Simulation summary

formula & symmetry & system & observed & method & remark & result \\
\hline
Ge3Si3N8 & P-6 & C substituting for N (next to 3 Ge), 1 in 16 & - & PET-OMat-S+D3(BJ) (machine-learned potential) & - & substitution energy E_sub 2.67 eV \\
YLuO3 (yttrium lutetium oxide) & P3m1, trigonal & (11-20) facet, 7.3 Å thick film & - & HSE06@PBE & - & calculated minimum vertical band gap 4.405 eV \\
ordered In0.5Ga0.5S & P-3m1, trigonal & atomically thin sheet, 2L & - & PBE+D3 & - & ionization potential 6.22 eV \\
nickel & - & (111) facet, 4.1 Å thick film & Ni (Fm-3m): mean surface energy 2.3 J/m² & DFT-PBE & - & E_surf 1.89 J/m² \\
ordered InSe0.5S0.5 & R3m, rhombohedral & atomically thin sheet, 1L & - & r2SCAN+D3(BJ) & doubtful & ionization potential 6.56 eV \\
ordered BiSbS1.5Te1.5 & - & Ge substitutional on Sb (Ge_{Sb}) (site 1 of 2) in a sheet, 1 out of 4 & - & DFT-PBE & - & substitution energy E_sub 0.58 eV \\
bismuth antimonide & - & film, in (11-20) orientation,, slab thickness of about 9 Å & - & DFT-PBEsol & - & ionization potential 4.27 eV \\
β-cristobalite silica & I-42d, tetragonal & (110) facet, 7.1 Å thick film & SiO2 (amorphous): ionisation energy 9.4 eV & DFT-PBE & - & ionization potential 8.05 eV \\
ordered Ga0.5Al0.5N & P3m1, trigonal & (11-20) facet, 7.9 Å thick film & - & DFT-PBE & - & ionization potential 5.69 eV \\
MgZn4S4Se & R3m & neutral Zn vacancy (site 3 of 4), 30-atom cell & - & DFT-PBEsol & doubtful: the moment doesn't fit the electron count, so bands are partly filled on this k-mesh & total magnetization of the cell 0.535 μ_B; largest local spin magnetic moment μ_spin 0.111 μ_B \\
Co-Fe compound CoFe2 & Cmmm, orthorhombic & - & - & DFT (LDA) & - & magnetic moment 2.24 μB per atom \\
ordered PtGe0.5Si0.5 & Pmc21, orthorhombic & (010) facet, 12.2 Å thick film & - & DFT-PBE & - & E_surf 1.60 J/m² \\
KYS2 (potassium yttrium sulfide) & R-3m, rhombohedral & (11-20) facet, 8.1 Å thick film & KYS2 (R-3m): band gap 4.01 eV (doped, band edge in photoluminescence excitation) & HSE06@PBE & - & calculated VBM–CBM gap 3.68 eV \\
ordered Mg0.5Cd0.5AlGaO4 & Imm2, orthorhombic & - & - & MACE-MPA-0+D3(BJ) (machine-learned potential) & - & formation enthalpy -2.50 eV/atom \\
ordered Cd0.125Zn0.875S & P3m1, trigonal & P substitutional on S (P_{S}) (site 3 of 8), 12.5% P doping & - & DFT-r2SCAN & doubtful & total magnetization of the cell 0.377 μ_B; largest local spin magnetic moment μ_spin 0.158 μ_B \\
nickel hydride & - & film, in (001) orientation,, slab thickness of about 9 Å & - & DFT (LDA) & doubtful & electronic DOS in a window of about ±0.2 eV centered on the Fermi energy 0.525 states/eV per atom \\
ordered MoS1.5Se0.25Te0.25 & Pm, monoclinic & - & - & PBE+D3(BJ) & - & unit-cell parameter a 5.542 Å; b 3.205 Å; lattice parameter c 12.40 Å \\
CoNiSi4 & R-3m & - & - & DFT-r2SCAN & - & electronic DOS in a window of about ±0.4 eV centered on the Fermi energy 0.170 states/eV per atom \\
Fe-Pt-Hg compound FePt2Hg & P4/mmm, tetragonal & (110) facet, 6.1 Å thick film & - & SevenNet-0 (machine-learned potential) & - & E_surf 0.80 J/m² \\
NbWSi4 (niobium tungsten silicide) & Cmmm, orthorhombic & (100) facet, 4.6 Å thick film & - & DFT-r2SCAN & doubtful: it includes the strain energy of another functional's geometry & E_surf 2.10 J/m² \\
TiSnS4 (titanium tin sulfide) & C2/m, monoclinic & - & - & r2SCAN+rVV10 & - & electronic DOS in a window of about ±0.2 eV centered on the Fermi energy 0.113 states/eV per atom \\
scheelite-type NaO4I & - & (001) facet, 5.9 Å thick film & - & SCAN & - & EA 5.72 eV \\
La-Sc compound La3Sc & Imm2, orthorhombic & - & - & DFT-PBEsol & - & unit-cell parameter a 3.587 Å; b 11.55 Å; lattice parameter c 6.107 Å; density 6.058 g cm⁻³; mean nearest-neighbour distance 3.468 Å; shortest interatomic distance d_min 3.451 Å \\
MgCdTe2 & R3m & (11-20) surface, 6.9 Å film & - & DFT-HSE06 & - & EA 3.31 eV \\